Within HSE06, CoNi5Si3 [I-4m2] is found to have a mean atomic volume of 11.9 A^3/atom.
Al₃PAs₂ [Immm, orthorhombic] was studied in r2SCAN+D4, where its density of electronic states g(E) within roughly 0.2 eV on either side of the Fermi level equals 0.315 states/eV per atom.
LaCuGe [P6̄m2, hexagonal] was studied in r2SCAN, where its mean atomic volume equals 22.0 A^3/atom.
Zr₆PdSn [P3, trigonal] was studied in HSE06, where its density of electronic states g(E) within roughly 0.4 eV on either side of the Fermi level equals 0.723 states/eV per atom.
Within MS2, Ge₃Sn₈C [P3m1, trigonal] (biaxial ε∥ = +3%, (0001) plane) is found to have a density of electronic states g(E) within roughly 0.4 eV on either side of the Fermi level of 0.172 states/eV per atom.
Within HSE06, Pt₇Ni₅ [Pmm2, orthorhombic] (biaxial ε∥ = -2%, (010) plane) is found to have a density of electronic states g(E) within roughly 0.4 eV on either side of the Fermi level of 0.354 states/eV per atom, a spin polarization P close to the Fermi level of -12.31 % and a maximum local spin moment of 1.316 μ_B.
LaAg₄In [Cmmm, orthorhombic] was studied in LDA (remark: doubtful: it includes the strain energy of another functional's geometry), where its formation enthalpy equals -0.23 eV/atom.
Within r2SCAN, Hf₆AlGa [P6̄m2, hexagonal] is found to have a density of electronic states g(E) within roughly 0.2 eV on either side of the Fermi level of 0.708 states/eV per atom.
Ca₂PtRhSi₂ [P2₁/m, monoclinic] was studied in r2SCAN, where its shortest Pt–neighbor distance in the first coordination shell equals 2.473 angstrom and its largest Pt–ligand distance in the first coordination shell equals 3.161 angstrom.
Sr₂CuSb₂O₈ [C2/m, monoclinic] was studied in r2SCAN, where its formation enthalpy equals -1.84 eV/atom.
Within HSE06+D3(BJ), TaNbSe [I4mm, tetragonal] (remark: doubtful: it includes the strain energy of another functional's geometry) is found to have an E_rel (reference: P4mm ordering, 54% unlike pairs) of -15.32 meV atom⁻¹.
Within HSE06, B2 MgY [Pm3̄m, cubic] is found to have a formation enthalpy of -0.15 eV/atom. As measured, it has a formation enthalpy of -25.2 kJ/mol (powder).
Within r2SCAN, Os₂PO₅ [I4₁/amd, tetragonal] (-2% [001] uniaxial strain) is found to have a mean atomic volume of 11.6 A^3/atom.
Within PBEsol, Ga₄AlSb₅ [Cm, monoclinic] (+1.5% [0001] uniaxial strain) (remark: doubtful: it relaxed to a cell whose proportions differ from the given one's by over 8%) is found to have a strain-induced change in total energy of 1.788 meV atom⁻¹ and a uniaxial stress σ (positive in tension) of 1.393 GPa.
Sc4Ag2MgAl [R-3m] was studied in HSE06, where its calculated band gap equals 0.00 eV.
Within PBEsol, In₅BP₆ [C2/m, monoclinic] (under 10 GPa) is found to have a cell parameter a of 18.77 angstrom, a lattice parameter b of 3.640 angstrom, a cell parameter along the c axis of 6.423 angstrom, a ρ_calc of 6.198 g/cc, an average nearest-neighbor distance ⟨dNN⟩ of 2.380 angstrom and a shortest In–neighbor distance in the first coordination shell of 2.550 angstrom.